Compound, Symmetry, Method, Result, observed
SrAlH5, Pbcm, DFT-r2SCAN, dE_g/dP 12.0 meV/GPa; calculated ∂E_g/∂(ln V) -0.53 eV; calculated volume deformation potential of the minimum direct band gap -1.39 eV; inverse volume compressibility 44.4 GPa, -
BaNb2Xe5F22, Fmmm, DFT-r2SCAN, dE_g/dP -88.0 meV/GPa; calculated ∂E_g/∂(ln V) 1.52 eV; inverse volume compressibility 17.3 GPa, -
Sr4Al6O12(SO4), I-43m, DFT-r2SCAN, dE_g/dP 26.3 meV/GPa; calculated ∂E_g/∂(ln V) -2.40 eV; calculated volume deformation potential of the minimum direct band gap -2.40 eV; inverse volume compressibility 91.2 GPa, -
tristrontium aluminate (Sr3Al2O6), I4/mmm, DFT-r2SCAN, dE_g/dP 27.7 meV/GPa; calculated ∂E_g/∂(ln V) -3.69 eV; calculated volume deformation potential of the minimum direct band gap 0.24 eV; inverse volume compressibility 133 GPa, -
BeB12C2, R-3m, DFT-r2SCAN, dE_g/dP 3.5 meV/GPa; calculated ∂E_g/∂(ln V) -0.80 eV; calculated volume deformation potential of the minimum direct band gap -0.47 eV; log-log slope of magnetic moment versus volume 0.00; inverse volume compressibility 228 GPa, -
AgTiMoO6, P1, DFT-r2SCAN, dE_g/dP -23.9 meV/GPa; calculated ∂E_g/∂(ln V) 1.97 eV; calculated volume deformation potential of the minimum direct band gap 0.21 eV; log-log slope of magnetic moment versus volume 0.14; inverse volume compressibility 82.2 GPa, -
Mg6NiO8, Fm-3m, r2SCAN+U, dE_g/dP 1.0 meV/GPa; calculated ∂E_g/∂(ln V) -0.16 eV; calculated volume deformation potential of the minimum direct band gap -0.90 eV; inverse volume compressibility 155 GPa, -
C30H32N2, P-1, r2SCAN+rVV10, dE_g/dP -132 meV/GPa; calculated ∂E_g/∂(ln V) 1.40 eV; calculated volume deformation potential of the minimum direct band gap 1.36 eV; inverse volume compressibility 10.7 GPa, -
LaTeCl, Pnma, r2SCAN+rVV10, dE_g/dP -35.6 meV/GPa; calculated ∂E_g/∂(ln V) 2.20 eV; calculated volume deformation potential of the minimum direct band gap 2.20 eV; inverse volume compressibility 61.9 GPa, -
monostrontium ruthenate (SrRuO3), P63mc, DFT-r2SCAN, dE_g/dP -24.7 meV/GPa; calculated ∂E_g/∂(ln V) 1.68 eV; calculated volume deformation potential of the minimum direct band gap 0.88 eV; log-log slope of magnetic moment versus volume 0.66; inverse volume compressibility 67.9 GPa, "SrRuO3 (orthorhombic perovskite, Pnma): bulk modulus 192 GPa (powder, 300 K, high-pressure XRD equation of state)"
TiAuIn, F-43m, DFT-r2SCAN, dE_g/dP 5.5 meV/GPa; calculated ∂E_g/∂(ln V) -0.64 eV; calculated volume deformation potential of the minimum direct band gap -1.28 eV; inverse volume compressibility 118 GPa, -
Bi2NiO6, Pnnm, r2SCAN+U, dE_g/dP 4.5 meV/GPa; calculated ∂E_g/∂(ln V) -0.44 eV; calculated volume deformation potential of the minimum direct band gap -0.41 eV; log-log slope of magnetic moment versus volume -0.15; inverse volume compressibility 97.7 GPa, -
AlN, P42/mnm, DFT-r2SCAN, dE_g/dP 34.9 meV/GPa; calculated ∂E_g/∂(ln V) -6.87 eV; calculated volume deformation potential of the minimum direct band gap -6.89 eV; inverse volume compressibility 197 GPa, "AlN (P63mc): bulk modulus 201 GPa; AlN (wurtzite, P63mc): pressure slope of the gap 49 meV/GPa"
Sr2OI2, Ibam, r2SCAN+rVV10, dE_g/dP -143 meV/GPa; calculated ∂E_g/∂(ln V) 4.13 eV; calculated volume deformation potential of the minimum direct band gap 4.02 eV; inverse volume compressibility 28.9 GPa, -
rubidium fluoroberyllate (Rb2BeF4), Pnma, DFT-r2SCAN, dE_g/dP 201 meV/GPa; calculated ∂E_g/∂(ln V) -6.50 eV; calculated volume deformation potential of the minimum direct band gap -6.50 eV; inverse volume compressibility 32.4 GPa, -
CaY2PtO6, P21/c, DFT-r2SCAN, dE_g/dP 17.0 meV/GPa; calculated ∂E_g/∂(ln V) -2.40 eV; inverse volume compressibility 141 GPa, -